Calculated properties

GaFeLa₂O₆ in No. 38 by r²SCAN → heat of formation -2.7 eV/atom
Ba2BeP2 in Pmmn by r2SCAN+rVV10 → heat of formation -1.0 eV/atom
β-PtO₂ by DD-r2SCANH with spin-orbit coupling → minimum direct energy gap less the fundamental gap with the dielectric-dependent hybrid DD-r²SCANH 0.15 eV
Li3NiO2F2 in I4/mmm by r2SCAN+U (remark: the magnetic order is undecided) → magnetic moment 0.1 μB per atom
Zr₃YGdN₅ in No. 8 by r²SCAN → calculated density 7.51 g/cm3, E_hull (compound itself excluded from the hull) 18 meV per atom, cohesive energy E_c 6.83 eV/atom, density of states at the Fermi energy 0.25 per eV per atom
Rb2HgZnF6 in Fm-3m by r²SCAN → calculated density 5.71 g/cm3, E_hull (compound itself excluded from the hull) -5 meV per atom, cohesive energy E_c 3.37 eV/atom
InBF4 in I-42m by r²SCAN → volume per atom 17 Å3/atom; vs experimental value: InBF4 (Pnma): volume 16.09 Å³/atom (diffraction)
BiPd₂Gd₂ in No. 127 by r²SCAN → magnetic moment 0.0 μB per atom